{"formula": "BrSe2Tl2", "sg": "I4/mmm", "xc": "r²SCAN+rVV10", "magnetic moment [μB per atom]": 0.00}
{"formula": "AuBiNa2", "sg": "Cmcm", "case": "temperature: 300", "xc": "PET-OMAD, anharmonic (SCPH) (on a structure that the potential relaxed and DFT didn't)", "static frequency of the softest supercell mode at 300 K from SCPH with an MLIP [cm⁻¹]": 14, "static ω of the softest cell-doubling phonon (T = 300 K, SCPH, ML potential) [cm⁻¹]": 22, "static-limit frequency of the softest q = 0 optical phonon (if polar) at 300 K from SCPH with a machine-learned force field [cm⁻¹]": 40, "lattice anharmonicity σ from SCPH calculations at 300 K with a machine-learned force field": 0.32, "vibrational free energy at 300 K from SCPH with a machine-learned potential [meV atom⁻¹]": -68.4, "dynamical stabilization temperature (SCPH, machine-learned potential) [K]": 0.0}
{"formula": "BiRhS", "sg": "Pca2_1", "xc": "HSE", "calculated bandgap energy [eV]": 0.84}
{"formula": "Li3AlCl6", "sg": "R3", "xc": "HSE", "cell volume per atom [Å³/atom]": 19.3}
{"formula": "BNb2O11Sb3", "sg": "P-1", "xc": "an independent-particle absorption spectrum (r²SCAN, shifted to HSE06's gap)", "optical birefringence at 589 nm": 0.060, "refractive index at a wavelength of 589 nm": 2.27, "calculated blueshift of the optical absorption onset from the electronic band gap [eV]": 0.20}
{"formula": "beryllium oxide", "sg": "Pbca", "case": "temperature: 300, bands: hse06, carriers: holes, doping: 19", "xc": "phonons at Γ and the response to a field (r²SCAN)", "static dielectric constant used in AMSET": 6.8, "effective polar phonon frequency in energy units [meV]": 134}
{"formula": "GaNbO6Pb2", "sg": "R3", "xc": "r²SCAN", "average electron effective mass [m_e]": 0.81}
{"formula": "CdI4Po2Sb2", "sg": "P3m1", "xc": "HSE06+D3", "magnetic moment [μB per atom]": 0.00}
{"formula": "Cs2SSeTe", "sg": "Cc", "xc": "at 0 K, r²SCAN+rVV10", "largest clamped electro-optic coefficient [pm/V]": 48.76, "maximum clamped electro-optic figure of merit n³r [pm/V]": 852.4, "n³r^S/ε in the optimum orientation (ε ∥ applied field) [pm/V]": 81.60}
{"formula": "Al2Be2Y", "sg": "P4/nmm", "xc": "r²SCAN", "ΔE vs. competing phases [meV atom⁻¹]": 162, "atomisation energy per atom [eV per atom]": 4.01, "N(EF) [per eV per atom]": 0.25}
{"formula": "barium metaniobate", "sg": "P-3", "observed": "BaNb2O6 (P21/c): volume 13.86 Å³/atom (diffraction)", "xc": "r²SCAN", "cell volume per atom [Å³/atom]": 15.7}
{"formula": "Nb3S6Y", "sg": "R32", "case": "temperature: 300", "xc": "Boltzmann equation in PET-MAD, on a structure that the potential relaxed and DFT didn't", "directionally averaged lattice contribution to the thermal conductivity at 300 K (MLFF + BTE) [W/mK]": 10.79, "BTE-calculated κ_latt in the direction of easiest heat flow at 300 K (ML interatomic potential) [W/mK]": 13.36, "lattice thermal conductivity along the least conductive direction at 300 K (BTE, machine-learned potential) [W/mK]": 5.64, "κL,max/κL,min at 300 K (MLIP, BTE)": 2.37, "average lattice thermal conductivity without isotope scattering at 300 K from the Boltzmann transport equation with a machine-learned interatomic potential [W/mK]": 10.87, "mean frequency-normalised phonon linewidth at 300 K from MLIP-based Boltzmann transport [%]": 0.5}
{"formula": "Rb3Cu3P2", "sg": "R-3m", "xc": "DD-r²SCANH with spin-orbit coupling", "calculated bandgap energy [eV]": 2.46}
{"formula": "CuGe2LiMn", "sg": "P4/nmm", "xc": "r²SCAN", "maximum local magnetic moment [Bohr magnetons]": 3.59, "magnetization [T]": 0.00, "absolute DOS spin polarization at EF [%]": 0.0, "min(E_non-FM) − EFM [meV per magnetic atom]": -155}
{"formula": "CsGa2H7", "sg": "R-3", "xc": "r²SCAN+rVV10", "principal component of the electric field gradient at the gallium nucleus [10²¹ V/m²]": 16.46, "field-gradient asymmetry (Vxx − Vyy)/Vzz at the Ga nucleus": 0.00, "⁶⁹Ga NQR frequency [MHz]": 34.04, "⁶⁹Ga quadrupole coupling constant [MHz]": 68.07}
{"formula": "Bi2Br4HgSe2", "sg": "P2_1/c", "xc": "PBEsol, of the electrons alone, at long wavelengths", "refractive index n": 2.741, "refractive index anisotropy (Δn)": 0.510}
{"formula": "Au3Cs", "sg": "I4_122", "xc": "r²SCAN", "cell volume per atom [Å³/atom]": 39.4}
{"formula": "YRh2Ge2", "sg": "I4/mmm", "xc": "r²SCAN", "mass density [g/cm3]": 8.40, "ΔE vs. competing phases [meV atom⁻¹]": -41, "atomisation energy per atom [eV per atom]": 5.51, "N(EF) [per eV per atom]": 0.48}
{"formula": "thallium(III) chloride", "sg": "I4/mmm", "xc": "a symmetry test for polarity (on r²SCAN+rVV10's structure)", "intrinsic coercive field [MV/cm]": 0.0}
{"formula": "antimony telluroiodide", "sg": "R3m", "xc": "HSE06+D3", "magnetic moment [μB per atom]": 0.00}
{"formula": "ZrTcSb", "sg": "I4/mmm", "xc": "r²SCAN", "cell volume per atom [Å³/atom]": 20.5}
{"formula": "N4NbRaV", "sg": "I4mm", "xc": "r²SCAN", "magnetic moment [μB per atom]": 0.00}
{"formula": "CsNi2Sb2", "sg": "C2/m", "case": "non-spin-polarized", "xc": "r²SCAN", "cell volume per atom [Å³/atom]": 27.5}
{"formula": "Mg2O6ScTa", "sg": "R3", "xc": "r²SCAN+rVV10", "cell volume per atom [Å³/atom]": 10.9}
{"formula": "Ir2ThZn3", "sg": "P6/mmm", "xc": "r²SCAN", "cell volume per atom [Å³/atom]": 17.3}
{"formula": "Ag2BiS4Y", "sg": "R-3m", "case": "temperature: 300, doping: 20", "xc": "scattering in proportion to the density of states in r²SCAN with spin-orbit coupling", "Seebeck coefficient at 300 K and an electron concentration of 10²⁰ cm⁻³ with a scattering rate proportional to the density of states [μV/K]": -27, "p-type Seebeck coefficient S (10²⁰ cm⁻³, 300 K, DOS-proportional scattering) [μV/K]": 255}
{"formula": "KBa3Bi4O12", "sg": "Pmm2", "xc": "r²SCAN, for the best-conducting or the mean polarisation", "ħω_p of the lowest plasmon (most conductive polarisation or polarisation average) [eV]": 1.74}
{"formula": "Cd2O6Rb2Te", "sg": "C2/m", "xc": "r²SCAN", "magnetic moment [μB per atom]": 0.00}
{"formula": "strontium tungstate", "sg": "P4/nbm", "observed": "SrWO4 (scheelite, I41/a): density 6.354 g/cm³", "xc": "HSE", "calculated Eg (direct) [eV]": 5.46, "mass density [g/cm3]": 6.30}
{"formula": "gallium antimonate", "sg": "I4_1md", "xc": "r²SCAN", "cell volume per atom [Å³/atom]": 10.8}
{"formula": "NaNO2", "sg": "Imm2", "observed": "formation enthalpy -358.7 kJ/mol (298 K)", "xc": "r²SCAN+rVV10", "E_f [eV per atom]": -0.98}
{"formula": "iridium(III) sulfide", "sg": "R-3c", "xc": "r²SCAN", "cell volume per atom [Å³/atom]": 16.4}